Computed values

wurtzite ZnS (P63mc) / PBEsol (remark: without LO-TO splitting) / highest zone-center phonon: 337 cm⁻¹; vs observed: ZnS (F-43m): highest zone-centre phonon 277 cm⁻¹ (Raman scattering at room temperature)
SrMg3O4 (Pm-3m) / PET-OMAD-S+D3(BJ) (machine-learned potential) / volume: 11.5 Å³ per atom
rocksalt MgS / PBEsol / bulk modulus: 79 GPa; vs observed: bulk modulus 78.9 GPa (powder, high-pressure equation of state)
ordered Mg0.75Cd0.25Se (P-43m) / PBEsol / hole mass (harmonic mean over directions): 0.414 m_e